DFT results

Tl2Sn2S5 (C2/c)
functional: Meep, on r2SCAN+rVV10 with the gap of HSE06
wire grid polariser extinction ratio (ER) at 193 nm: 24.8 dB
TM transmittance of the wire grid at 193 nm: 30 %

Ba2Ga6O11 (Pnnm, #58)
functional: PBE0
magnetization M: 0.0 μB/atom

Na3Bi2(BO3)3 (P21/c)
functional: r2SCANh, of the electrons alone, at long wavelengths
optical anisotropy Δn: 0.184
optical index n: 1.810

LaCrO4Cl (C2/m, #12)
functional: r2SCAN+U with independent particles and r2SCAN+U's gap, where absorption reaches 1 per μm
remark: by direct transitions alone, 0.50 eV above the indirect gap
photon energy at which the absorption coefficient reaches 1 μm⁻¹: 2.50 eV

Pd2InGa (P63/mmc, #194), (0001) face
functional: DFT-r2SCAN
specific surface energy: 1.2 J/m2

Au2GaAlO4 (P-3m1, #164)
functional: DFT-r2SCAN
theoretical electronic band gap: 0.6 eV

SrIr2Si2 (I4/mmm, #139)
functional: DFT-r2SCAN
density: 9.84 g/cm3
decomposition energy ΔE_d (compound minus competing phases): -122 meV atom⁻¹
cohesive energy (E_coh): 6.03 eV per atom
N(E_F): 0.24 per eV per atom

Fe3Zn10 (Fmm2, #42)
functional: DFT-r2SCAN
atomic volume: 14 Å^3/atom

ScTi2N3 (P-3m1), spin-orbit: if heavy
functional: anisotropic Eliashberg theory in r2SCAN
superconducting transition temperature from anisotropic Eliashberg theory in r2SCAN, including any correction for spin-orbit coupling: 5.1 K

Bi4In2Se9 (P-3c1, #165)
functional: derived from AMSET without the carriers' screening of phonons (r2SCAN's bands fitted to HSE06's, with spin-orbit coupling), and from the phonons' Boltzmann equation (r2SCAN+rVV10)
ZT_max (p-type, T = 600 K, κ_ph scaled from 300 K): 0.315

indium zinc sulfide (ZnIn2S4) (R3m, #160)
functional: Boltzmann equation in r2SCAN+rVV10
Wigner coherence term as a fraction of the total lattice thermal conductivity at 300 K (r2SCAN, Boltzmann transport): 5.00 %
⟨Γ/ω⟩ (phonon BTE, r2SCAN, 300 K): 2.70 %
Tr(κ_L)/3 at 300 K from DFT (r2SCAN) and the Boltzmann transport equation: 3.83 W/m-K

rock-salt yttrium monosulphide (Fm-3m, #225)
functional: r2SCAN+rVV10
atomic volume: 21 Å^3/atom
experimental value: volume 20.65 Å³/atom (diffraction)

Lu2HgO4 (C2/m, #12), temperature: 300, grain: 20, mass of: Hg, mass: 24.0
functional: Boltzmann equation in the hybrid HSE06, with Hg's mass set to 24
HSE06 mean phonon thermal conductivity κ_ph from the Boltzmann transport equation for 20 nm grains at 300 K with the mass of one atomic species altered: 1.75 W/m-K

Li2TiV2O6 (C2/m)
functional: r2SCAN+U
density: 3.93 g/cm3
decomposition energy ΔE_d (compound minus competing phases): 48 meV atom⁻¹

Ti2TlC MAX phase
functional: DFT-r2SCAN
shear elastic modulus: 96 GPa
Young's modulus: 234 GPa

monocalcium ferrite (CaFe2O4) (Cmcm, #63), (110) face
functional: DFT-r2SCAN
specific surface energy: 0.9 J/m2